Simulation summary

La2Si2O7 (space group P21)
functional: GGA-PBEsol
cell volume per atom: 11.3 Å3/atom
experiment: La2Si2O7 (P-1): volume = 13.17 Å³/atom (diffraction)